DFT results

Within DFT-LDA, Cr3 Se4 (C2/m) (spins ferromagnetic) is found to have a volume of 18.0 Å³ per atom. Within PET-OMat-S (machine-learned potential), Ag1 S1 Te1 Tl1 (P1) (remark: without LO-TO splitting) is found to have a highest zone-center phonon frequency of 239 cm⁻¹. Within SevenNet-0 (machine-learned potential), Cd3SSeTe (P3m1) is found to have a lowest optical phonon at the zone centre (negative if imaginary) of -34.09 cm⁻¹. Mo1 Nb1 Se8 W2 (Pmm2) was studied in GFN1-xTB (tight binding) (remark: doubtful: the average over energy may be far from the value at the Fermi level itself, and can even change the other way), where its density of states within about 0.4 eV of the Fermi level equals 0.300 states/eV per atom. Br1 K1 Ni2 P1 (I4mm) was studied in DFT (PBE), where its lattice constant a equals 3.681 Å, its lattice constant c equals 15.11 Å, its density equals 4.336 g/cm³, its mean distance to the nearest neighbour equals 2.550 Å, its shortest distance from Ni to its first shell of neighbours equals 2.189 Å and its longest distance from Ni to its first shell of neighbours equals 2.189 Å. Hg3 Mg1 S2 Te2 (P3m1) was studied in DFT (PBE) (remark: doubtful), where its elastic constant C44 equals 11.53 GPa, its Poisson's ratio (Hill average) equals 0.364, its longitudinal speed of sound in a polycrystal equals 2.976 km/s, its transverse speed of sound in a polycrystal equals 1.375 km/s and its elastic Debye temperature equals 147.3 K. fluorite-type CoSi2 (Fm-3m) (-1% uniaxial strain along [111]) was studied in GFN1-xTB (tight binding), where its volume equals 13.6 Å³ per atom. Experimentally, unstrained CoSi2 (Fm-3m) has a volume of 12.87 Å³/atom (diffraction). Within r2SCAN meta-GGA, C1 Hf1 Si1 W1 (R3m) (-0.8% biaxial strain in the (0001) plane) is found to have a volume of 14.1 Å³ per atom. CdO (Fm-3m) was studied in PET-OMat-S (machine-learned potential), where its volume equals 13.7 Å³ per atom. In experiments on it, the volume is 12.94 Å³/atom (diffraction). PbSrIr2O6 (P-6m2) was studied in DFT (PBEsol), where its theoretical band gap equals 0.00 eV. Within PET-OMat-S (machine-learned potential), Hg6 S1 Te5 (Cm) (remark: without LO-TO splitting) is found to have a highest zone-center phonon frequency of 214 cm⁻¹. PtPdSi (P3m1) was studied in DFT (PBEsol), where its density of states within about 0.2 eV of the Fermi level equals 0.281 states/eV per atom. Within DFT (PBEsol), Ag1 Cu1 Ni2 (Fm$\bar{3}$m) (remark: doubtful) is found to have a density of states within about 0.2 eV of the Fermi level of 1.230 states/eV per atom and a spin polarisation near the Fermi level of -49.76 %. Within SevenNet-l3i5+D3(BJ) (machine-learned potential), Ge1 N8 Si4 Zr1 (R3m) (+2% biaxial strain in the (11-20) plane, other dimensions held) is found to have an energy relative to the unstrained cell of 13.01 meV/atom and a mean in-plane stress, positive in tension of 10.37 GPa. Within DFT (PBEsol), Zn2As2O7 (C2/m) (-1% biaxial strain in the (010) plane) is found to have a volume of 11.8 Å³ per atom. In experiments on unstrained Zn2As2O7 (C2/c), the volume is 12.13 Å³/atom (240 K, diffraction). Ge1 Se1 Sn1 Te1 (P$\bar{6}$m2) was studied in PET-MAD-S 1.6 (machine-learned potential) (remark: doubtful: it includes the strain energy of another functional's geometry), where its formation energy equals -0.15 eV per atom.